Calculations on Ca6Al7 (R-3m) with r²SCAN yield an ε″ (interband, 0.5 eV) of 106, an ε″ (interband, 0.75 eV) of 58, an ε″ (interband, 1 eV) of 38, an ε″ (interband, 1.25 eV) of 26, an ε″ (interband, 1.5 eV) of 17 and an ε″ (interband, 2 eV) of 13.
With r²SCAN, we obtain for CaPd2Si3 (C2/m) a shortest Si–Si bond length of 2.41 Å, a d_NN(Pd–Si) of 2.43 Å, a d_NN(Ca–Si) of 3.04 Å and a d_NN(Ca–Pd) of 3.11 Å.
With r²SCAN, we obtain for Ca2Rh3PdSn4 (P-4m2) a bulk modulus of 97 GPa.
With r2SCAN+rVV10, we obtain for 1T-molybdenum disulfide a zz component of the Mo electric-field-gradient tensor in its principal axis system of -10.3 ×10²¹ V/m², an electric field gradient asymmetry η at the molybdenum nucleus of 0.00, a magnitude of C_Q(Mo) of 5.49 MHz, a max. NQR freq. (Mo) of 1.65 MHz, a zz component of the S electric-field-gradient tensor in its principal axis system of -4.15 ×10²¹ V/m² and an electric field gradient asymmetry η at the sulfur nucleus of 0.00. As measured, MoS2 (P63/mmc) has a field gradient asymmetry of 0.01 (for Mo, by magic-angle-spinning NMR, on a powder) and a quadrupole coupling of 3.61 MHz (for Mo, for ⁹⁵Mo, by magic-angle-spinning NMR, on a powder).
With r2SCAN+U, we obtain for LiMgMoF6 (P-31c) an E_hull of 20 meV atom⁻¹ and a theoretical density of 3.99 g/cm³.
Calculations on Zr4InAlN2 (P-6m2) with r²SCAN yield a reflectance dip wavelength of 650 nm and a reflectivity at the dip wavelength of 50 %.
With r²SCAN, we obtain for Sr2MgRh3As4 (P-4m2) a CIELAB lightness L* of 72, a CIELAB red-green coordinate a* of 5, a color parameter b* of 29 and a chroma in the CIE L*a*b* colour space of 29.
With r²SCAN, we obtain for Ca2MgIr3Ga4 (P-4m2) an avg. Bader charge (Ca) of 1.43 e, an avg. Bader charge (Mg) of 1.54 e, an avg. Bader charge (Ir) of -1.61 e and an avg. Bader charge (Ga) of 0.11 e.
Calculations on La4RhPd2 (Cm) with r²SCAN yield a n(Pd 4d) per atom summed over filled states of 9.2 and an occupied Pd 4d band centre relative to E_F of -3.53 eV.
Calculations on Y6Mg5Bi (Immm) with r²SCAN yield an average Bader volume of Y of 22.8 Å³, an average Bader volume of Mg of 29.4 Å³ and an average Bader volume of Bi of 45.7 Å³.
With r²SCAN, we obtain for PtPS (P213) an avg. Bader charge (Pt) of 0.03 e, an avg. Bader charge (P) of 0.51 e and an avg. Bader charge (S) of -0.54 e.
Calculations on C12H8IN3 (P-1) with r2SCAN+rVV10 yield a d_NN(C–H) of 1.08 Å, a shortest N–N bond length of 1.18 Å, a shortest C–C bond length of 1.38 Å and a d_NN(C–I) of 2.11 Å.
With r2SCAN shifted to the HSE06 gap with spin–orbit coupling, we obtain for Sr2ZnBiSb (Cmc21) a theoretical onset–gap separation (E_onset − E_gap) of 0.16 eV, a photon energy at which the direct absorption coefficient reaches 10 μm⁻¹ of 1.80 eV, a linear absorption coefficient (direct transitions, 589 nm) of 19 per μm and an ideal solar cell efficiency for a 0.5 μm thick absorber with direct absorption only of 13.1 %.
Calculations on HfRuIrZn (Pmmm) with r²SCAN yield an atomic volume of 15.2 Å³ per atom.
Calculations on the 121Sb Mössbauer spectrum of ScZrSb2 (I41/amd) with r2SCAN+rVV10 yield an isomer shift (IS) at the Sb site relative to InSb of 1.52 mm/s, a Sb quadrupole coupling constant of -0.35 mm/s, a zz component of the Sb electric-field-gradient tensor in its principal axis system of 0.79 ×10²¹ V/m² and an electric field gradient asymmetry η at the antimony nucleus of 0.52.
With r²SCAN, we obtain for Sr2Rh2Sn (Fdd2) a d_NN(Rh–Sn) of 2.60 Å and a d_NN(Sr–Rh) of 3.18 Å.
With HSE, we obtain for KTl2InBr4 (P2/m) a theoretical min. direct gap of 2.33 eV, a bandgap calculated with spin–orbit coupling (SOC) of 2.17 eV and a theoretical smallest direct gap including spin–orbit coupling (SOC) of 2.17 eV.
Calculations on K2CrP2S7 (C2/m) with r2SCAN+rVV10 yield a n(K 3p) per atom summed over filled states of 6.0, an occupied K 3p band centre relative to the VBM of -13.03 eV, a n(Cr 3d) per atom summed over filled states of 4.7, an occupied Cr 3d band centre relative to the VBM of -2.11 eV, a n(P 3p) per atom summed over filled states of 2.9 and a n(S 3p) per atom summed over filled states of 4.6.
Calculations on Hg2OsF8 (P-1) with r²SCAN yield a separation of the two highest valence bands in the VBM spin channel of 0.57 eV.
Calculations on Ba2Au3Sn4Ge (P-4m2) with r²SCAN yield a C_abs/V of a small sphere in water (400–700 nm) of 17 μm²/μm³ and a C_abs/V of a small sphere in water (700–1350 nm) of 5.8 μm²/μm³.
Calculations on Y3Mg2CrS8 (R-3m) with r²SCAN yield an atomic volume of 23.2 Å³ per atom.
Calculations on La3In5S12 (Ia-3d) with r2SCAN+rVV10 yield a bulk modulus of 71 GPa.
Calculations on KAuNpSe3 (Cmcm) with HSE yield a theoretical min. direct gap of 1.64 eV.
With r²SCAN, we obtain for La3Pd2Zn9 (Immm) a real permittivity ε′ at 633 nm of -8.6 and an imaginary part of the dielectric function at 633 nm of 17.
Calculations on Ca3YAg4 (P4/mmm) with r²SCAN (remark: metallic, and in good metals electrons carry most of the heat) yield a ratio of bulk modulus to shear modulus of 2.58, a longitudinal elastic wave velocity (v_l) of 3.58 km/s, a transverse acoustic velocity of 1.81 km/s, an average elastic wave velocity v_m of 2.03 km/s, a characteristic Debye temperature Θ of 207 K and a minimum lattice contribution to the thermal conductivity of 0.47 W/(m·K).
With r²SCAN, we obtain for Pd9In2Sb (P4/mmm) a plasma frequency of 3.58 eV, an rms electron group velocity at E_F of 3.74 ×10⁵ m/s, a product of resistivity and mean free path of 17.3 ×10⁻¹⁶ Ω m², a lowest plasma frequency ω_p of 3.31 eV, a ħω_p (max) of 3.70 eV and a ρλ product along the best axis of 16.8 ×10⁻¹⁶ Ω m².
Calculations on Fe4Ni3Pt4 (Immm) with r²SCAN yield an avg. Bader charge (Fe) of 0.63 e, an avg. Bader charge (Ni) of 0.16 e and an avg. Bader charge (Pt) of -0.75 e.
Calculations on La2Co5B4 (Fmmm) with r²SCAN yield a d_NN(Co–B) of 2.01 Å and a d_NN(La–B) of 2.91 Å.
With HSE, we obtain for C10H8O4 (P-1) a theoretical electronic band gap of 3.37 eV.
Calculations on PmPo (Fm-3m) with r2SCAN+rVV10 yield a Pm 5d projected DOS at the Fermi level (states/eV per Pm atom) of 1.05 and a Po 6p projected DOS at the Fermi level (states/eV per Po atom) of 0.087.
With r²SCAN, we obtain for SbO(AsO4) (C2/c) an average electron effective mass of 0.45 mₑ.
With r2SCAN shifted to the HSE06 gap, we obtain for MgBeH4 (I41/amd) an ordinary-ray index of refraction at a wavelength of 589 nm of 1.88 and a n (E ∥ c, λ = 589 nm) of 1.95.